PBEsol predicts that rutile nickel fluoride [#136] (-1.6% equibiaxial strain in (001)) has a volume of 10.7 Å³ per atom. Experiment gives unstrained NiF2 (P42/mnm) a volume of 11.11 Å³/atom (diffraction).

r²SCAN+rVV10 gives trigonal Pt2 S2 Se1 Te1 [#156] a volume of 20.8 Å³ per atom.